Calculated properties

When Mg4IrAuIn2 (space group P-6m2) is calculated with PBEsol, the E_form is -0.33 eV/atom.
When Mg2Sn5S5Se2 (space group R3m) (-2.4% biaxial strain in the (10-10) plane) is calculated with MACE-MPA-0 (machine-learned potential), the volume is 23.5 A^3/atom.
We ran r2SCAN on orthorhombic Al3Si5N9O (space group Pbcm) and found that its electron effective mass is 0.35 m₀.
We ran r2SCAN on NiAgCu12Ge2 (space group Imm2) and found that its electronic DOS in a window of about ±0.4 eV centered on the Fermi energy is 0.322 states/eV per atom.
We ran PBEsol on Mn2Fe4PtNi5 (space group Pmm2) and found that its net magnetic moment μ is 1.48 μB per atom.
When inverse Heusler Fe2CoGe (uniaxial [001] strain of +2%) is calculated with PBEsol, the volume is 11.2 A^3/atom.
We ran PET-OMat-S (machine-learned potential) on rhombohedral Hf3Co4Al intermetallic (space group R-3m) and found that its K_0 is 154 GPa.
When trigonal PbCdS2 (lead cadmium sulfide) (space group P3m1) (same cell size and shape as PbCdSe2) is calculated with LDA (remark: doubtful: a control may not isolate what it is meant to, or may not be quite as described), the electron effective mass is 0.42 m₀.
We ran EAM (force field) on L10 FePd and found that its volume is 13.4 A^3/atom.
When monoclinic Zn4SnGeO8 (space group C2/m) is calculated with PBEsol, the volume is 11.1 A^3/atom.
We ran PBEsol on BaTeF6 (space group C2) and found that its E_onset (α = 10 μm⁻¹) is 4.605 eV, its 589 nm reflectivity is 7.116 %, its refractive index at a wavelength of 589 nm is 1.728, its absorption index k at 589 nm is 0.000 and its refractive index at a wavelength of 193 nm is 1.846.
When rhombohedral CsRb2Ag3As2 (cesium rubidium silver arsenide) (space group R-3m) (-4.5% biaxial strain in (0001), no Poisson relaxation) is calculated with r2SCAN, the computed E_g is 1.25 eV.
When MoPt2-type VPt2 (space group Immm) is calculated with PBEsol, the E_form is -0.57 eV/atom. Experimentally, it has a formation enthalpy of -111.6 kJ/mol (direct synthesis calorimetry at 1473 K).
We ran PBEsol on rock-salt LaBi and found that its E_form is -1.06 eV/atom. Experimentally, it has a formation enthalpy of -53 kcal/mol (NaCl type).
We ran DD-PBE0 on triclinic NaGaCl3Br (space group P1) and found that its computed E_g is 7.22 eV.
When Sr2AuZn3 (space group Imm2) is calculated with MACE-MPA-0 (machine-learned potential), the E_form is -0.41 eV/atom.